HSE12 gives CuCoCl3Br (P1, No. 1) a net spin moment of 0.7 μB per atom.

DFT (LDA) gives HfNbTaTiC4 (P-1, No. 2) (remark: doubtful: it includes the strain energy of another functional's geometry) an enthalpy of mixing ΔH_mix from the C2/m end members HfNbTi2C4 and HfNbTa2C4 of -16.96 meV per atom.

DFT-r2SCAN gives neutral interstitial As (As_i) in In4PAs2Sb (I-4, No. 82) (32 atoms/cell) a calculated energy gap between occupied and unoccupied states of 0.000 eV.

rMS-RPBEl gives a (0001)-oriented surface of rhodium (Rh) (R-3m, No. 166) (13.1 Å thick film) (remark: doubtful: it includes the strain energy of another functional's geometry) a surface energy γ of 2.1 J m-2.

mBEEF gives a neutral Ga vacancy (VGa) (12-fold site) in Rh2Ga5 (P-1, No. 2) (28 atoms/cell) an electronic density of states near the Fermi level (within about 0.4 eV) of 0.245 states/eV per atom.

DFT-HSE06 gives powellite (calcium molybdate) a calculated smallest valence-to-conduction band gap at the same k-point of 4.827 eV. In the lab, it shows a band gap of 4.5 eV (tetragonal scheelite, single crystal, optical absorption).

WC gives Ag5Cu3 (100) (I4mm, No. 107) (9.9 Å thick film) a work function of 4.3 eV.

SCAN gives Sc4C3 (I-43d, No. 220) a calculated widest band gap in the vicinity of the Fermi level of 0.569 eV and a calculated energy gap between occupied and unoccupied states of 0.569 eV.

DFT-r2SCAN gives a Pt-for-Rh substitution (PtRh) (next to 6 Lu and 3 Sn) in LuRhSn (P31m, No. 157) (1-in-9 replacement) an electronic density of states near the Fermi level (within about 0.4 eV) of 0.476 states/eV per atom.

PET-OMAD-S (machine-learned potential) gives CaMgAu2 (P4/mmm, No. 123) (remark: without LO-TO splitting) a highest Γ-point phonon frequency of 239 cm⁻¹.

optPBE-vdW predicts that Sc4ZrTaCo6 (I4/mmm, No. 139) has an electronic density of states near the Fermi level (within about 0.4 eV) of 0.726 states/eV per atom, a spin polarization near the Fermi level of 13.24 %, a maximum atom-resolved spin moment of 0.700 Bohr magnetons and an enthalpy of mixing ΔH_mix from the P4/mmm end members Sc2ZrCo3 and Sc2TaCo3 of 3.835 meV per atom.

DFT-HSE06 gives NbSiSb (100) (P4/nmm, No. 129) (5.4 Å thick film) a calculated E_g of 0.0 eV.

r2SCAN+SOC predicts that a neutral Sc antisite on the Se site (ScSe) in YScSe2 (P-3m1, No. 164) (36-atom host supercell, chemical potentials taken from the elemental phases) (remark: doubtful: it includes the strain energy of another functional's geometry) has a formation energy E_f of 7.4 eV.

DFT-r2SCAN predicts that a Se-for-Br substitution (SeBr) in ordered CsCl0.75Br0.25 (Pm-3m, No. 221) (1-in-4 replacement) has a calculated widest band gap in the vicinity of the Fermi level of 3.910 eV and a calculated energy gap between occupied and unoccupied states of 0.000 eV.

WC predicts that a Sc-for-Ca substitution (ScCa) in monocalcium aluminate (CaAl2O4) (P2_1/m, No. 11) (1-in-4 replacement) has a calculated widest band gap in the vicinity of the Fermi level of 4.251 eV and a calculated energy gap between occupied and unoccupied states of 0.000 eV.

DFT-HSE06 gives a N-for-O substitution (NO) (2-fold site) in K2H6CoP2O8 (C2/m, No. 12) (1-in-16 replacement) a lattice parameter along the a axis of 12.66 angstrom, a lattice constant b of 5.341 angstrom, a c of 7.390 angstrom, a ⟨d⟩ from the doped site to its 2 NNs of 1.023 angstrom and a lattice volume change on a per-atom basis of -0.777 %.